Within r²SCAN, Sc₂Cu₂Al₂InSn in Cmmm is found to have a first-shell Sc bond distance (max.) of 2.939 Å. YScTaNbO₈ in P2 ([100] axis strained uniaxially by +2%) was studied in r2SCAN+rVV10, where its calculated minimum direct band gap equals 4.298 eV. Within LAK, Hf₄TiSe₈Te₂ in P3m1 (remark: doubtful: it includes the strain energy of another functional's geometry) is found to have a formation enthalpy of -1.27 eV/atom. Within r²SCAN, Ti₂V₄MoWC₄ in Cm is found to have a cell volume per atom of 11.7 Å³/atom. Within SevenNet-0 (machine-learned potential), CaInSn in P63/mmc (remark: without LO-TO splitting) is found to have a highest phonon wavenumber at q = 0 (without LO–TO splitting) of 122 cm⁻¹. Within SevenNet-l3i5 (machine-learned potential), CrCo₂NiN in P4/mmm is found to have a Hill shear modulus of 51.70 GPa, an E_Hill of 142.4 GPa, an elastic constant C11 of 293.2 GPa, an elastic constant C12 of 167.4 GPa, an elastic constant C13 of 135.4 GPa and an elastic constant C33 of 285.0 GPa. Within r²SCAN, gamma-Ni₂SiO₄ (under an applied pressure of 10 GPa) is found to have a calculated energy band gap of 2.33 eV. Ca3Mg3In2Ga in P-62m was studied in PET-OMAD-S (machine-learned potential), where its bulk modulus equals 36 GPa. Mn3Pt4Cu in P4/mmm was studied in HSE (remark: not the ground state; doubtful: it relaxed to a cell whose proportions differ from the given one's by over 8%), where its net magnetization equals 1.77 μB/atom. As measured, C28H20N2O4 (C2/c) at ambient pressure has a volume of 9.51 Å³/atom (123 K, diffraction). C28H20N2O4 in C2/c (at 3 GPa) was studied in PET-OMat-S+D3(BJ) (machine-learned potential), where its cell volume per atom equals 8.3 Å³/atom. Within PET-MAD-S 1.6 (machine-learned potential), Zn₂CdBe₄STe₆ in Cm is found to have a lowest q = 0 optical phonon frequency ν_opt (minus sign if imaginary) of 37.01 cm⁻¹. Within r²SCAN, Er2NO in R-3m (remark: not the ground state) is found to have a calculated energy band gap of 0.00 eV. Cu2ZnVS4 in I-42m was studied in PET-OMat-S (machine-learned potential), where its bulk modulus equals 77 GPa. Within r²SCAN, FeCoPtNi in Pmmm (-1% (001) biaxial strain) (remark: doubtful) is found to have an average Fermi velocity of 4.836 10⁵ m/s. Within r²SCAN, Ca₂GeS₄ in P2₁/m is found to have a cell volume per atom of 23.0 Å³/atom. LiTaPtZn in F-43m was studied in HSE, where its calculated minimum direct band gap equals 1.834 eV, its Hill shear modulus equals 86.75 GPa, its E_Hill equals 222.9 GPa, its elastic constant C11 equals 231.1 GPa, its elastic constant C12 equals 143.7 GPa and its elastic constant C44 equals 136.9 GPa. Within LDA, Pb4SSe2Te in R3m (R3m order with 10% unlike pairs) (remark: doubtful: it includes the strain energy of another functional's geometry) is found to have a formation enthalpy of -0.50 eV/atom. Within AM05, Hf₄Fe₃Pt in Pmmm (spin polarization neglected) is found to have a DOS within ~0.4 eV of EF of 0.893 states/eV per atom. Within HISS, Cu5Al3 in P3m1 (remark: doubtful) is found to have a DOS within ~0.2 eV of EF of 0.217 states/eV per atom. When Mn4N (Pm-3m) is measured, the formation enthalpy is -127.61 kJ/mol, or -0.26452 eV/atom (298 K). antiperovskite Mn₄N was studied in SevenNet-l3i5 (machine-learned potential), where its formation enthalpy equals -0.18 eV/atom. Within MACE-MPA-0 (machine-learned potential), Cu2Pd2In3Sn in Pmm2 is found to have a lowest q = 0 optical phonon frequency ν_opt (minus sign if imaginary) of 35.44 cm⁻¹. FrK₂Au₃Sb₂ in R-3m (same cell size and shape as FrK₂Ag₃Sb₂) was studied in HSE, where its calculated minimum direct band gap equals 1.575 eV. Within optB88-vdW, rhombohedral graphite (C) in R-3m (-1.5% uniaxial strain along [11-20]) is found to have a total energy per atom referenced to zero strain of 6.350 meV/atom and a uniaxial stress (+ tensile, − compressive) of -15.75 GPa. Within r2SCAN+rVV10, Mo₃WTe₈ in Imm2 ([100] axis strained uniaxially by -1.6%) (remark: doubtful) is found to have a mh* (harmonic average over directions) of 0.644 m_0.